compound & symmetry & case & theory & remark & electron affinity [eV] & experimental value \\
\hline
Al$_{2}$O$_{3}$ & R3m, rhombohedral & (11$\bar{2}$0) face, 9.1 Å film & vdW-DF-cx & - & 3.33 & Al2O3 (phase not stated): electron affinity 1 eV \\
stishovite (SiO2) & P42/mnm & (110) surface, 5.9 Å film & DFT (PBE) & - & 3.80 & SiO2 (phase not stated): electron affinity 0.9 eV \\
In$_{3}$NPAs & P3m1, trigonal & (11$\bar{2}$0) face, 4.0 Å film & DFT (PBEsol) & - & 3.83 & - \\
WSSe & R3m & sheet, 3 layers & DFT-LDA & doubtful & 3.56 & - \\
rock-salt RbF & Fm$\bar{3}$m, cubic & (001) face, 11.5 Å film & DFT (PBE) & - & 0.82 & - \\
BiSb$_{3}$Se$_{2}$Te$_{4}$ & Cm, monoclinic & nanosheet, 1 layer & r2SCAN+D3(BJ) & - & 4.21 & - \\
GaTlSe$_{2}$ & I4/mcm, tetragonal & (100) face, 11.7 Å film & DFT (PBE) & - & 4.87 & - \\
CuPt-ordered Ga$_{0.5}$Al$_{0.5}$As & - & (11$\bar{2}$0) face, 16.0 Å film & DFT (PBE) & - & 4.06 & - \\
ThCl4 & I41/amd & (110) surface, 11.9 Å film & HSEsol & - & 3.82 & - \\
PbS$_{2}$ & I4/mcm, tetragonal & (100) face, 12.1 Å film & DFT (PBEsol) & - & 4.39 & - \\
wurtzite AlN & - & (10$\bar{1}$0) face, 8.1 Å film & PW91 & - & 3.19 & AlN (wurtzite, P63mc): electron affinity 1.9 eV (298 K) \\
beta-Ga2O3 & C2/m & (110) surface, 12.0 Å film & PBE+D3(BJ) & - & 4.97 & Ga2O3 (C2/m): electron affinity 4 eV \\
3C-SiC & F-43m & (110) surface, 4.6 Å film, hydrogen-capped & DFT (PBE) & - & 2.31 & - \\
tungstenite (WS$_{2}$) & P6$_{3}$/mmc, hexagonal & nanosheet, 2 layers & DFT-LDA & - & 4.14 & WS2 (R3m): electron affinity 3.62 eV (film, 1 layer, inverse photoemission with UPS) \\
h-WO$_{3}$ & P6/mmm, hexagonal & (11$\bar{2}$0) face, 8.6 Å film & DFT (PBE) & - & 6.12 & WO3 (P21/c): electron affinity 6.4 eV \\
ordered In$_{0.5}$Ga$_{0.5}$P & P3m1, trigonal & (11$\bar{2}$0) face, 8.0 Å film & DFT-LDA & - & 4.03 & - \\